First-principles data

| formula | space group | case | theory | remark | result | experiment |
|---|---|---|---|---|---|---|
| beta-InSe | - | Lu_{In} defect, 1 out of 16 | rev-vdW-DF2 | - | lattice constant a 4.080 Å; lattice constant c 16.78 Å; mean distance from the doped site to its 4 nearest neighbours 2.766 Å; change in volume per atom 0.143 % | - |
| TiSnSe4 | C2/m | - | vdW-DF-C09 | - | density of states within about 0.4 eV of the Fermi level 0.419 states/eV per atom | - |
| LuCo2Ge2(100) surface | I4/mmm | 5.8 Å slab | HISS | - | calculated band gap 0.00 eV | - |
| Sc5ZrRh4 | P4/mmm | - | v2-sregTM | - | density of states within about 0.2 eV of the Fermi level 0.661 states/eV per atom | - |
| NaSr2Ta3O9 | P-3m1 | - | LDA | - | density of states within about 0.4 eV of the Fermi level 0.187 states/eV per atom | - |
| Bi2O2ClBr | P4mm | Hf_{Bi} defect (site 2 of 2), 1 out of 8 | LAK | doubtful | net spin moment of the cell 0.337 μB; largest spin moment on one atom 0.057 μB | - |
| ThRh4B4 | P4_2/nmc | Gd_{Th} defect, 1 out of 4 | r2SCAN | - | density of states within about 0.4 eV of the Fermi level 0.397 states/eV per atom; spin polarisation near the Fermi level -0.28 %; net spin moment of the cell 7.079 μB; largest spin moment on one atom 7.064 μB | - |
| CaRhAl11 | P-1 | Va_{Al}^0 defect (next to 8 Al and 2 Rh), 26-atom supercell | r2SCAN | - | mean outward shift of the defect site's first shell of neighbours -0.076 Å; largest shift of a host atom 0.194 Å | - |
| Pt4Au | I4/m | - | PBEsol | - | volume 15.4 Å³/atom | - |
| SrCuCrS3 | P21/m | neutral Sr vacancy, 24-atom cell, from the pure elements | SOGGA | doubtful: it includes the strain energy of another functional's geometry | formation energy 4.48 eV | - |
| AsSeCl | - | Va_{Cl}^0 defect in a sheet, 36-atom host supercell, chemical potentials taken from the elemental phases | HSE06 | doubtful: it includes the strain energy of another functional's geometry | formation energy 1.73 eV | - |
| HfTiN2(10-10) surface | P-3m1 | 6.2 Å slab | PET-MAD-S 1.6 (machine-learned potential) | - | surface energy 2.81 J/m2 | - |
| Mg6Pt5Ag | P2/m | - | r2SCAN+D3(BJ) | - | volume 15.5 Å³/atom | - |
| AgCuHgSiSe4 | I-4 | Bi substituting for Hg, 1 in 4 | BEEF-vdW | doubtful | net spin moment of the cell 0.398 μB; largest spin moment on one atom 0.114 μB | - |
| W2TiMoSe8 | Pmm2 | Te_{Se} defect (next to 1 Ti and 2 W), 1 out of 16 | r2SCAN+rVV10 | - | lattice constant a 3.347 Å; lattice constant b 13.10 Å; lattice constant c 5.842 Å; mean distance from the doped site to its 3 nearest neighbours 2.742 Å; change in volume per atom 1.827 % | - |
| Ga4SiO8(001) surface | C2/m | 22.6 Å slab | HSE06 | - | calculated band gap 2.93 eV | - |
| In2Al2BAs5(11-20) surface | R3m | 4.0 Å slab | TM | - | calculated band gap 1.53 eV | - |
| rhombohedral β-CuCNS | - | - | M06-2X | - | calculated widest gap near the Fermi level 6.021 eV; calculated gap between filled and empty levels 6.021 eV | band gap 3.6 eV (beta, hexagonal (rhombohedral), powder, UV-visible absorption) |
| NbAs2 | C2/m | Zn_{As} defect (8-fold site), 1 out of 24 | PBEsol | - | substitution energy 2.13 eV | - |
| InAl3BAs5 | R3m | - | r2SCAN+D3(BJ)-ATM | - | volume 21.9 Å³/atom | - |
| Ga3Al2PAs4 | P1 | S_{As} defect (site 4 of 4), 1 out of 12 | r2SCAN | - | substitution energy 0.70 eV | - |
| VMoMnFeAl | R3m | In_{Al} defect, 1 out of 7 | PBEsol | - | density of states within about 0.4 eV of the Fermi level 0.674 states/eV per atom | - |
| HfNiAl5 | P4/mmm | - | LDA | - | density of states within about 0.4 eV of the Fermi level 0.393 states/eV per atom | - |
| NbSnS2Se2 | P-3m1 | - | LDA | - | density of states within about 0.4 eV of the Fermi level 0.329 states/eV per atom | - |
| W2Mo8Cr(001) surface | C2/m | 13.4 Å slab | HSE12 | - | work function 3.75 eV | - |
| Li3SbNi2O6 | C2/m | Li_{i}^0 defect, 36-atom host supercell, chemical potentials taken from the elemental phases | vdW-DF-cx | doubtful: it includes the strain energy of another functional's geometry | formation energy 0.57 eV | - |
| FeCo2Ga | Fm-3m | Zn substituting for Fe, 1 in 8 | PET-OMat-S (machine-learned potential) | - | substitution energy 0.27 eV | - |
| TiGeO4 | I4_1md | Va_{Ge}^0 defect, 48-atom host supercell, chemical potentials taken from the elemental phases | HSE06 | doubtful: it includes the strain energy of another functional's geometry | formation energy 12.47 eV | - |
| Ga3AlP3Sb | Pmm2 | neutral P interstitial, 32-atom cell, from the pure elements | mBEEF | doubtful: it includes the strain energy of another functional's geometry | formation energy 3.49 eV | - |
| SiSe2 | P2_1/c | - | vdW-DF-cx | doubtful: it includes the strain energy of another functional's geometry | formation energy -0.39 eV/atom | SiSe2 (phase not stated): formation enthalpy -177.6 kJ/mol (single crystal, 298.15 K, fluorine combustion calorimetry) |
| VMnRuZn(110) surface | F-43m | 8.3 Å slab | PBEsol | doubtful | surface energy 2.26 J/m2 | - |
| CoCrAs2(100) surface | Pmn2_1 | 6.9 Å slab | r2SCAN+rVV10 | - | density of states within about 0.4 eV of the Fermi level 0.488 states/eV per atom; spin polarisation near the Fermi level 15.36 %; largest spin moment on one atom 3.174 μB | - |